Simulation summary

rigid-ion Morse (force field) predicts that ordered Zr0.75Ti0.25O2 in No. 121 (-0.75% biaxial strain in the (001) plane) has a volume of 11.1 Å³ per atom.

PBEsol predicts that vacancy-ordered double perovskite cesium hafnium iodide has a volume of 42.5 Å³ per atom. When it is measured, the volume is 43.46 Å³/atom (diffraction).

LDA gives ZrWS3Se in No. 156 a volume of 19.4 Å³ per atom.

PBEsol gives zinc-blende cadmium telluride (-2% biaxial strain in the (001) plane) a volume of 33.7 Å³ per atom. In the lab, unstrained CdTe (F-43m) shows a volume of 34.01 Å³/atom (diffraction).